Calculated properties

TiPt4Pd3Si8 in Pm by LAK => electronic DOS in a window of about ±0.4 eV centered on the Fermi energy 0.346 states/eV per atom
GdCrO3 in Pnma by rigid-ion Morse (force field) (remark: not the ground state) => cell volume per atom 12 Å³/atom; vs observed: volume 11.13 Å³/atom (diffraction)
ordered In0.75Ga0.25As in Pm-3m by MS-B86bl (remark: doubtful: the cell and its end members may not have kept one structure) => energy of mixing ΔE_mix (reference states: InAs and GaAs, both in space group Fm-3m) 30.84 meV per atom
FeCoGaSi(110) in F-43m, 5.9 Å film by r²SCAN (remark: doubtful: the cells may be in different spin or electronic states, so their differences needn't come from the stated change) => electronic DOS in a window of about ±0.2 eV centered on the Fermi energy 0.704 states/eV per atom
Ti7C2N5 in R-3m by MS-B86bl => electronic DOS in a window of about ±0.4 eV centered on the Fermi energy 0.351 states/eV per atom
ordered Ta1.75Nb0.25Au in I4mm by PET-MAD-S 1.6 (machine-learned potential) => cell volume per atom 18 Å³/atom
TiPd2In in Fm-3m, point defect Co(Pd), 1 in 16 by PBEsol => electronic DOS in a window of about ±0.4 eV centered on the Fermi energy 0.763 states/eV per atom, spin polarisation of the electronic states near the Fermi level -1.24 %, total magnetization of the cell 0.796 Bohr magnetons, largest atomic spin magnetic moment 0.931 Bohr magnetons
ordered Rb0.5K0.5Mg3CdP3 in Fmm2 by r²SCAN (remark: doubtful) => hole eff. mass (directional harmonic avg.) 0.691 m0
VCoGe(100) in Pnma, 6.0 Å film by BEEF-vdW => electronic DOS in a window of about ±0.2 eV centered on the Fermi energy 0.846 states/eV per atom
LaRh2Si2N in I4/mmm by r²SCAN => a-axis lattice constant 4.030 angstrom, c-axis length 11.72 angstrom
SrMgPd2Ga in I-4m2, (100) surface, 6.3 Å film by r²SCAN+SOC => work function Φ 3.6 eV
Pd2Sn in Pnma, point defect Pb(Sn), 1 in 8 by PBEsol => ΔE_sub 1.1 eV